Ti2CoNiSi4 in Pm, no. 6 | DFT-r2SCAN | cell parameter a 4.958 Å | lattice parameter b 3.777 Å | unit-cell parameter c 5.952 Å | crystallographic density Dx 5.329 g/cm³ | average nearest-neighbor distance ⟨dNN⟩ 2.393 Å | interaxial angle β in the conventional cell 114.4 °
ordered RbCuS0.5Te0.5 in Amm2, no. 38, uniaxial [010] strain of -3% | DFT-HSE06 | cell parameter a 5.218 Å | lattice parameter b 5.154 Å | unit-cell parameter c 15.49 Å | crystallographic density Dx 3.648 g/cm³ | average nearest-neighbor distance ⟨dNN⟩ 2.643 Å | smallest first-neighbour distance of tellurium 2.453 Å
HfSn2SiO8 in Immm, no. 71 | DFT-r2SCAN | cell parameter a 6.156 Å | lattice parameter b 6.532 Å | unit-cell parameter c 6.636 Å | crystallographic density Dx 7.118 g/cm³ | average nearest-neighbor distance ⟨dNN⟩ 1.907 Å
AuGe4 in Ccce, no. 68, under biaxial strain of +2.4% in the (010) plane | DFT-r2SCAN | cell parameter a 6.099 Å | lattice parameter b 10.42 Å | unit-cell parameter c 6.110 Å | crystallographic density Dx 8.337 g/cm³ | average nearest-neighbor distance ⟨dNN⟩ 2.639 Å | smallest first-neighbour distance of germanium 2.621 Å
ordered Cd0.2Hg0.8Se0.4Te0.6 in C2/m, no. 12, under an applied pressure of 3 GPa | DFT-r2SCAN | cell parameter a 13.75 Å | lattice parameter b 4.115 Å | unit-cell parameter c 10.20 Å | crystallographic density Dx 9.524 g/cm³ | average nearest-neighbor distance ⟨dNN⟩ 2.870 Å | smallest first-neighbour distance of cadmium 2.885 Å
SnBi4S7 in P-3m1, no. 164 | r2SCAN+rVV10 | cell parameter a 4.030 Å | unit-cell parameter c 22.06 Å | crystallographic density Dx 6.312 g/cm³ | average nearest-neighbor distance ⟨dNN⟩ 2.786 Å
NbMoN2 in P-3m1, no. 164 | DFT-r2SCAN | cell parameter a 2.890 Å | unit-cell parameter c 5.752 Å | crystallographic density Dx 8.656 g/cm³ | average nearest-neighbor distance ⟨dNN⟩ 2.194 Å
C18H10Te4 in P-1, at 4.5 GPa | r2SCAN+D3(BJ) | cell parameter a 6.422 Å | unit-cell parameter c 8.114 Å | crystallographic density Dx 3.580 g/cm³ | average nearest-neighbor distance ⟨dNN⟩ 1.281 Å | smallest first-neighbour distance of hydrogen 1.075 Å | longest H bond length in the first coordination shell 1.088 Å
LaMn2SiN in Cmcm, no. 63, uniaxial [100] strain of +1.5% | DFT-r2SCAN | cell parameter a 3.932 Å | lattice parameter b 11.37 Å | unit-cell parameter c 7.230 Å | crystallographic density Dx 5.978 g/cm³ | average nearest-neighbor distance ⟨dNN⟩ 2.200 Å | smallest first-neighbour distance of nitrogen 1.920 Å
ordered LuSc3Sb0.5As3.5 in Imm2, no. 44, uniaxial [010] strain of -2% | DFT-r2SCAN | cell parameter a 7.934 Å | lattice parameter b 10.93 Å | unit-cell parameter c 7.932 Å | crystallographic density Dx 6.109 g/cm³ | average nearest-neighbor distance ⟨dNN⟩ 2.717 Å | smallest first-neighbour distance of antimony 2.800 Å
WAu5 in P-62m, no. 189, under biaxial strain of -1.2% in the (0001) plane | DFT-r2SCAN | cell parameter a 4.909 Å | unit-cell parameter c 4.855 Å | crystallographic density Dx 19.16 g/cm³ | average nearest-neighbor distance ⟨dNN⟩ 2.781 Å | smallest first-neighbour distance of gold 2.728 Å | longest Au bond length in the first coordination shell 2.945 Å
ordered KTa0.75Nb0.25O3 in Im-3m, no. 229, under biaxial strain of -1% in the (111) plane | DFT-HSE06 | cell parameter a 7.940 Å | crystallographic density Dx 6.531 g/cm³ | average nearest-neighbor distance ⟨dNN⟩ 2.145 Å | smallest first-neighbour distance of oxygen 1.982 Å | longest O bond length in the first coordination shell 1.988 Å | out-of-plane strain ε⊥ for the (111) orientation 0.788 %
BaGa4O7 in Pmn21, no. 31, under biaxial strain of -1% in the (001) plane | DFT-HSE06 | cell parameter a 13.13 Å | lattice parameter b 5.252 Å | unit-cell parameter c 5.068 Å | crystallographic density Dx 5.020 g/cm³ | average nearest-neighbor distance ⟨dNN⟩ 1.884 Å | smallest first-neighbour distance of oxygen 1.806 Å
C5H5N3O in P-1, at 2 GPa | r2SCAN+D3(BJ) | cell parameter a 4.902 Å | lattice parameter b 5.536 Å | unit-cell parameter c 9.412 Å | crystallographic density Dx 1.739 g/cm³ | average nearest-neighbor distance ⟨dNN⟩ 1.144 Å | smallest first-neighbour distance of nitrogen 1.011 Å; vs lab value: C5H5N3O (P-1): a = 5.126, b = 5.71, c = 9.856 Å (100 K, high-resolution powder X-ray diffraction, on the paper's own axes)
MgZn6Se5Te2 in R3m, +0.8% biaxial strain in the (0001) plane | DFT-r2SCAN | cell parameter a 4.154 Å | unit-cell parameter c 70.74 Å | crystallographic density Dx 5.027 g/cm³ | average nearest-neighbor distance ⟨dNN⟩ 2.502 Å | smallest first-neighbour distance of tellurium 2.590 Å | longest Te bond length in the first coordination shell 2.688 Å
Fe9Al2Ga in P-3m1, no. 164 | DFT-r2SCAN | cell parameter a 5.152 Å | unit-cell parameter c 6.309 Å | crystallographic density Dx 7.171 g/cm³ | average nearest-neighbor distance ⟨dNN⟩ 2.571 Å
Zr3Nb4N7 in R-3m, at 6 GPa | DFT-r2SCAN | cell parameter a 3.162 Å | unit-cell parameter c 53.67 Å | crystallographic density Dx 7.970 g/cm³ | average nearest-neighbor distance ⟨dNN⟩ 2.220 Å | average Zr-site bond length (6 nearest neighbors) 2.260 Å
Y2RePt3Si4 in P-4m2, no. 115, under biaxial strain of +4.5% in the (001) plane | DFT-r2SCAN | cell parameter a 4.357 Å | unit-cell parameter c 9.435 Å | crystallographic density Dx 9.841 g/cm³ | average nearest-neighbor distance ⟨dNN⟩ 2.585 Å | smallest first-neighbour distance of rhenium 2.480 Å | longest Re bond length in the first coordination shell 2.480 Å
UBiTe in P4/nmm, no. 129 | DFT-PBEsol | cell parameter a 4.343 Å | unit-cell parameter c 8.924 Å | crystallographic density Dx 11.34 g/cm³ | average nearest-neighbor distance ⟨dNN⟩ 3.113 Å | smallest first-neighbour distance of tellurium 3.134 Å | longest Te bond length in the first coordination shell 3.148 Å; vs lab value: a = 4.434, c = 9.157 Å (ZrSiS type)
SbNS2F6 in C2/m, no. 12 | HSE06+D3 | cell parameter a 9.713 Å | unit-cell parameter c 5.350 Å | crystallographic density Dx 2.954 g/cm³ | average nearest-neighbor distance ⟨dNN⟩ 1.770 Å | interaxial angle β in the conventional cell 90.53 °; vs lab value: a = 9.74, b = 6.644, c = 5.334 Å (single crystal, 183.2 K, single-crystal X-ray diffraction, on the paper's own axes)
ordered CdS0.25Se0.5Te0.25 in Pmm2, no. 25, under an applied pressure of 2 GPa | DFT-PBEsol | cell parameter a 4.282 Å | lattice parameter b 8.584 Å | unit-cell parameter c 6.029 Å | crystallographic density Dx 5.748 g/cm³ | average nearest-neighbor distance ⟨dNN⟩ 2.577 Å
SiNH6F in R3m, at 0.5 GPa | HSE06+D3 | cell parameter a 4.524 Å | crystallographic density Dx 1.251 g/cm³ | average nearest-neighbor distance ⟨dNN⟩ 1.299 Å | longest H bond length in the first coordination shell 1.468 Å | volume strain εV -3.111 %
ordered CdSe0.5Te0.5 in P3m1, no. 156 | DFT-HSE06 | cell parameter a 4.492 Å | unit-cell parameter c 7.350 Å | crystallographic density Dx 5.577 g/cm³ | average nearest-neighbor distance ⟨dNN⟩ 2.708 Å | smallest first-neighbour distance of tellurium 2.800 Å | longest Te bond length in the first coordination shell 2.845 Å
corundum-type In2O3 in R-3c, no. 167 | DFT-HSE06 | cell parameter a 5.500 Å | unit-cell parameter c 14.59 Å | crystallographic density Dx 7.240 g/cm³ | average nearest-neighbor distance ⟨dNN⟩ 2.128 Å | smallest first-neighbour distance of indium 2.128 Å | longest In bond length in the first coordination shell 2.257 Å; vs lab value: a = 5.487, c = 14.51 Å (α, corundum), density 7.311 g/cm³ (hexagonal)
Bi3SbS3 in P21/m | DFT-r2SCAN | cell parameter a 8.872 Å | lattice parameter b 4.160 Å | unit-cell parameter c 12.01 Å | crystallographic density Dx 6.346 g/cm³ | average nearest-neighbor distance ⟨dNN⟩ 2.717 Å | interaxial angle β in the conventional cell 93.67 °
Ag2CuAl4 in R3m, no. 160 | DFT-r2SCAN | cell parameter a 2.890 Å | unit-cell parameter c 45.14 Å | crystallographic density Dx 5.907 g/cm³ | average nearest-neighbor distance ⟨dNN⟩ 2.684 Å | smallest first-neighbour distance of silver 2.769 Å | longest Ag bond length in the first coordination shell 2.890 Å
Mo5Ru3Ni2 in Cm, at 10 GPa | DFT-r2SCAN | cell parameter a 9.892 Å | lattice parameter b 2.673 Å | unit-cell parameter c 10.25 Å | crystallographic density Dx 11.06 g/cm³ | average nearest-neighbor distance ⟨dNN⟩ 2.559 Å | smallest first-neighbour distance of nickel 2.489 Å
VPd4Au3 in Fmmm, no. 69 | DFT-r2SCAN | cell parameter a 5.687 Å | lattice parameter b 5.692 Å | unit-cell parameter c 15.61 Å | crystallographic density Dx 14.03 g/cm³ | average nearest-neighbor distance ⟨dNN⟩ 2.767 Å | smallest first-neighbour distance of vanadium 2.741 Å
PbSi5 in Fmm2, no. 42, under an applied pressure of 0.5 GPa | DFT-r2SCAN | cell parameter a 3.971 Å | lattice parameter b 9.597 Å | unit-cell parameter c 30.17 Å | crystallographic density Dx 4.016 g/cm³ | average nearest-neighbor distance ⟨dNN⟩ 2.401 Å | smallest first-neighbour distance of lead 2.600 Å
ScRhGe in P-62m, -1.6% uniaxial strain along [11-20] | DFT-r2SCAN | cell parameter a 6.655 Å | unit-cell parameter c 3.863 Å | crystallographic density Dx 7.487 g/cm³ | average nearest-neighbor distance ⟨dNN⟩ 2.605 Å | smallest first-neighbour distance of rhodium 2.512 Å | longest Rh bond length in the first coordination shell 3.117 Å; vs lab value: unstrained ScRhGe (P-62m): a = 6.672, c = 3.794 Å
Co2Ag3Cu3 in Amm2, no. 38 | DFT-PBEsol | cell parameter a 2.667 Å | lattice parameter b 11.79 Å | unit-cell parameter c 6.707 Å | crystallographic density Dx 9.957 g/cm³ | average nearest-neighbor distance ⟨dNN⟩ 2.530 Å
Ag2SnSe2Te in Cmc21, at 0.5 GPa | DFT-HSE06 | cell parameter a 12.89 Å | lattice parameter b 7.614 Å | unit-cell parameter c 7.250 Å | crystallographic density Dx 5.786 g/cm³ | average nearest-neighbor distance ⟨dNN⟩ 2.600 Å | smallest first-neighbour distance of silver 2.645 Å